Rb2CO3 (space group P6_3/mcm) | MACE-MPA-0 (machine-learned potential) | volume per atom 18 Å^3/atom; vs experiment: Rb2CO3 (P21/c): volume = 17.97 Å³/atom (diffraction)
HfFe6Ge6 (space group P6/mmm) | PBE | volume per atom 14 Å^3/atom; vs experiment: volume = 13.48 Å³/atom (diffraction)
L12 AuCu3 (space group Pm-3m), at 16 GPa | r2SCAN | volume per atom 12 Å^3/atom; vs experiment: AuCu3 (Pm-3m) at ambient pressure: volume = 13.08 Å³/atom (diffraction)
ZrNbCrN3 (space group Imm2), -0.75% biaxial strain in the (001) plane | PET-OMat-S (machine-learned potential) | volume per atom 11 Å^3/atom